First-principles data

Task: estimate the SevenNet-0 (machine-learned potential) result for Na₂Li₂SnO₄ (sodium lithium tin oxide) (C2/m, No. 12) (uniaxially strained by +3% along [100]).
Answer: strain energy 3.750 meV/atom and uniaxial normal stress (compression negative) 3.192 GPa

Q: What does TPSS give for La₆Al₂CO (Fm3̄m, No. 225) (remark: doubtful: it includes the strain energy of another functional's geometry)?
A: The energy of mixing ΔE_mix (reference states: La₃AlC and La₃AlO, both in space group Pm3̄m) is -32.58 meV/atom.

Q: What does LDA give for the Ru-In compound RuIn₃ (P4₂/mnm, No. 136)?
A: The theoretical bandgap energy is 0.22 eV.

Task: estimate the GFN1-xTB (tight binding) result for cooperite (PtS) (remark: doubtful: it relaxed to a cell whose proportions differ from the given one's by over 8%).
Answer: volume 18.6 Å³/atom
As measured, PtS (P42/mmc) has a volume of 18.36 Å³/atom (diffraction).

Q: What does PBEsol give for Sr2HgO2Cl2 (C2/m)?
A: The lowest zone-center optical phonon frequency (negative if imaginary) is 38.73 cm⁻¹, the ε_∞ (isotropic average) is 3.615 and the orientationally averaged refractive index in the long-wavelength limit is 1.901.

Q: What does PET-OMat-S (machine-learned potential) give for the V-Mo-Cr compound V₂MoCr (F4̄3m, No. 216)?
A: The longitudinal acoustic velocity (polycrystalline average) is 6.007 km s⁻¹, the shear sound speed (polycrystalline) is 2.510 km s⁻¹ and the Debye temperature (elastic) is 355.3 K.

Task: estimate the PBEsol result for the Ta-Nb-Mo compound TaNb₂Mo₃ (Amm2, No. 38).
Answer: volume 16.3 Å³/atom

Task: estimate the HSE06 result for CaAuLi (Cm).
Answer: volume 22.5 Å³/atom